Calculated properties

With SCAN, we obtain for ZrNbGa intermetallic [No. 129] a D(E) averaged from about 0.4 eV below to about 0.4 eV above EF of 0.783 states/eV per atom.

With SCAN+rVV10, we obtain for CuAl2-type Ta2Ni a D(E) averaged from about 0.4 eV below to about 0.4 eV above EF of 0.844 states/eV per atom.

With GGA-PBEsol, we obtain for V2GaC (vanadium gallium carbide) [No. 194] a D(E) averaged from about 0.4 eV below to about 0.4 eV above EF of 0.563 states/eV per atom.

Calculations on Lu2BiO2 (lutetium bismuth oxide) [No. 139] with mBEEF yield a D(E) averaged from about 0.4 eV below to about 0.4 eV above EF of 0.108 states/eV per atom.

With OFR2, we obtain for ScNi intermetallic [No. 221] a D(E) averaged from about 0.4 eV below to about 0.4 eV above EF of 0.685 states/eV per atom.

Calculations on Fe3Al [Fm-3m] with HSE (remark: doubtful: the cells may be in different spin or electronic states, so their differences needn't come from the stated change) yield a D(E) averaged from about 0.4 eV below to about 0.4 eV above EF of 0.526 states/eV per atom, a spin polarization around the Fermi energy of -55.91 % and a largest single-site spin moment (m_max) of 2.953 Bohr magnetons. In the lab, it shows an ordered moment of 1.5 μB (for Fe).

Calculations on La4Zn2Al [R-3m] with HSE yield a D(E) averaged from about 0.4 eV below to about 0.4 eV above EF of 0.893 states/eV per atom.

Calculations on CoMoAs2 (cobalt molybdenum arsenide) [No. 194] with optPBE-vdW yield a D(E) averaged from about 0.4 eV below to about 0.4 eV above EF of 0.505 states/eV per atom.

Calculations on NbRu2Al intermetallic [No. 123] with TASK yield a D(E) averaged from about 0.4 eV below to about 0.4 eV above EF of 0.163 states/eV per atom.

With GGA-PBEsol, we obtain for Hg1 In4 S1 Se1 Te1 [No. 6] (2/2 SL) a D(E) averaged from about 0.4 eV below to about 0.4 eV above EF of 0.357 states/eV per atom.

With GGA-PBEsol, we obtain for D023 TiAl3 [No. 139] a D(E) averaged from about 0.4 eV below to about 0.4 eV above EF of 0.361 states/eV per atom.

Calculations on SrInBi2 intermetallic [No. 123] with HSE yield a D(E) averaged from about 0.4 eV below to about 0.4 eV above EF of 0.351 states/eV per atom.